First-principles data

r2SCAN gives gallium sesquisulfide [Cm, #8] a calculated VBM–CBM gap of 2.0 eV. Experiment gives Ga2S3 (α, monoclinic, Cc) an optical gap of 3.44 eV.
HISS gives the (11-20) Cd4ZnSSe4 surface [R3m, #160] (4.2 Å slab) a calculated VBM–CBM gap of 3.3 eV.
r2SCAN predicts that the (111) Ti6Al2C surface [Fm-3m, #225] (4.7 Å slab) has a calculated VBM–CBM gap of 0.0 eV.
r2SCAN predicts that InGaB2P4 [P1, #1] has a calculated VBM–CBM gap of 0.5 eV.
HSE06 predicts that La3CeCu2O8 [Amm2] has a calculated VBM–CBM gap of 0.0 eV.
HSE06 gives the (311) Rh3Ga surface [Pm-3m, #221] (11.4 Å slab) a calculated VBM–CBM gap of 0.0 eV.
HSE06 predicts that WRh2 [Fmmm, #69] has a calculated VBM–CBM gap of 0.0 eV.
HSE12 gives FeCoTe4 [P2/m, #10] a calculated VBM–CBM gap of 0.0 eV.
HSE03 predicts that the (110) surface of MnP-type PtGe [Pnma] (9.4 Å film) has a calculated VBM–CBM gap of 0.0 eV. In experiments on bulk PtGe (Pnma), the band gap is 0 eV (a metal, no gap).
HSE12s predicts that the (001) MgHf2S4 surface [C2/m, #12] (11.0 Å slab) has a calculated VBM–CBM gap of 0.0 eV.
HSE06 predicts that a (110) film of Y2NiIn (about 7 Å thick (on the ordered crystal's own axes), with Ga for the outermost In) has a calculated VBM–CBM gap of 0.0 eV.
r2SCAN gives the (100) Mn2FeCo surface [I4/mmm, #139] (3.4 Å slab) a calculated VBM–CBM gap of 0.0 eV.
HSE06 gives the (010) In3Al2N2P3 surface [Imm2, #44] (5.8 Å slab) a calculated VBM–CBM gap of 0.9 eV.
M08-HX predicts that In3GaSb4 [Fmm2, #42] has a calculated VBM–CBM gap of 2.8 eV.
sX-LDA predicts that Rb2CdF4 [I4/mmm] has a calculated VBM–CBM gap of 6.2 eV.
GW (G0W0@r²SCAN) predicts that the (100) Cs2TlCl5 surface [I4mm, #107] (11.6 Å slab) has a calculated VBM–CBM gap of 5.7 eV.
HSE12 predicts that MgZn2SSe2 [Imm2, #44] has a calculated VBM–CBM gap of 3.2 eV.
r²SCAN+D3(BJ)+SOC gives the (010) Mg2Y3Au3In surface [Amm2, #38] (19.5 Å slab) a calculated VBM–CBM gap of 0.0 eV.
HSE06+D3 predicts that GeSbSe [C2/m, #12] has a calculated VBM–CBM gap of 0.6 eV.
HSE06 gives the (100) surface of MgZn2WN4 [I-42m] (7.0 Å film) a calculated VBM–CBM gap of 1.0 eV.
r2SCAN gives the (10-10) surface of VNi3 [P63/mmc] (8.5 Å film) a calculated VBM–CBM gap of 0.0 eV.
vdW-DF-cx gives BaRhPd2Ga4 [R-3m, #166] a calculated VBM–CBM gap of 0.0 eV.
MN12-SX gives Ga6NSb3As2 [Pm, #6] a calculated VBM–CBM gap of 0.0 eV.
HSE06 gives MoW5Si2 [P-4m2] a calculated VBM–CBM gap of 0.0 eV.